{"compound": "HfZr2TiSe8", "space_group": "#115", "method": "HSE", "calculated smallest direct gap [eV]": 0.906}
{"compound": "In5Ga3S8", "space_group": "#156", "method": "r²SCAN+D3(BJ)", "calculated smallest direct gap [eV]": 1.309}
{"compound": "Ca4PBiO", "space_group": "I4mm", "system": "+1% biaxial strain in the (100) plane", "method": "optB88-vdW", "calculated smallest direct gap [eV]": 1.204}
{"compound": "InGa3Al2P6", "space_group": "P-4m2", "system": "-3% biaxial strain in the (110) plane, other dimensions held", "method": "PBE0@PBE", "calculated smallest direct gap [eV]": 2.535}
{"compound": "Al5Sb3As2", "space_group": "I-4m2", "method": "HSE", "calculated smallest direct gap [eV]": 1.504}
{"compound": "Li2TaNbO6", "space_group": "#146", "system": "ε_biax = -0.75% in the (0001) plane", "method": "HSE06@PBE", "calculated smallest direct gap [eV]": 5.495}
{"compound": "InAlO3", "space_group": "#194", "system": "pressurized to 3 GPa", "method": "GW (G0W0 from PBE)", "calculated smallest direct gap [eV]": 4.283}
{"compound": "HfSn2SSe5", "system": "free-standing 2D crystal, biaxial in-plane strain ε = -0.75%", "method": "GGA-PBEsol", "calculated smallest direct gap [eV]": 0.909}
{"compound": "Na2PtH6", "space_group": "#225", "method": "GGA-PBEsol", "calculated smallest direct gap [eV]": 4.179}
{"compound": "NaSrIn3P4", "space_group": "#215", "system": "ε_biax = +1% in the (001) plane", "method": "HSE", "calculated smallest direct gap [eV]": 0.887}
{"compound": "Ga2PAs", "space_group": "P3m1", "experiment": "GaP0.5As0.5 (alloy, F-43m): smallest direct gap = 2.04 eV (polycrystal, 1e+17 carriers per cm³, 300 K, electroreflectance)", "method": "PW91", "calculated smallest direct gap [eV]": 0.628}
{"compound": "Li6SbBi", "space_group": "#166", "system": "ε_biax = +1% in the (0001) plane", "method": "HSE06@PBE", "calculated smallest direct gap [eV]": 1.656}
{"compound": "Al3P2As", "space_group": "#156", "system": "ε_biax = -3.6% in the (0001) plane", "method": "GGA-PBEsol", "calculated smallest direct gap [eV]": 2.098}
{"compound": "trigonal Te", "space_group": "P3221", "system": "+1.6% uniaxial strain along [11-20]", "experiment": "unstrained Te (P3121): band gap = 0.33 eV (298 K)", "method": "GGA-PBEsol", "remark": "doubtful: the gap is so narrow that the bands may be crossed or inverted", "calculated smallest direct gap [eV]": 0.035}
{"compound": "LaYAl2O6", "space_group": "I-42m", "method": "PBE0@PBE", "calculated smallest direct gap [eV]": 6.171}
{"compound": "Zn2TiGeO6", "space_group": "#146", "method": "GGA-PBE", "calculated smallest direct gap [eV]": 2.719}
{"compound": "InAlP2", "space_group": "#160", "system": "pressurized to 8 GPa", "experiment": "In0.5Al0.5P (zincblende random alloy, F-43m): smallest direct gap = 2.6 eV (film, low-temperature optical absorption)", "method": "GGA-PBEsol", "calculated smallest direct gap [eV]": 2.036}
{"compound": "MgZnCl4", "space_group": "#10", "method": "GW (G0W0 from PBE)", "calculated smallest direct gap [eV]": 6.512}
{"compound": "Ge", "method": "HSE", "calculated smallest direct gap [eV]": 0.305}
{"compound": "Pb3Se2Te", "space_group": "P-3m1", "system": "+1.5% biaxial strain in the (0001) plane", "method": "GGA-PBEsol", "calculated smallest direct gap [eV]": 0.352}
{"compound": "GaAlAs2", "space_group": "#26", "method": "HSE06@PBE", "calculated smallest direct gap [eV]": 1.753}
{"compound": "Hg2SO4", "space_group": "#13", "system": "ε_biax = -3% in the (001) plane", "method": "DFT-LDA", "calculated smallest direct gap [eV]": 2.739}
{"compound": "15R-SiC", "space_group": "R3m", "system": "+2.4% biaxial strain in the (0001) plane", "experiment": "unstrained SiC (cubic, F-43m): smallest direct gap = 6.0 eV (300 K)", "method": "DFT-LDA", "calculated smallest direct gap [eV]": 3.217}
{"compound": "Sn4S2TeSe", "space_group": "Pm", "method": "rVV10", "calculated smallest direct gap [eV]": 0.802}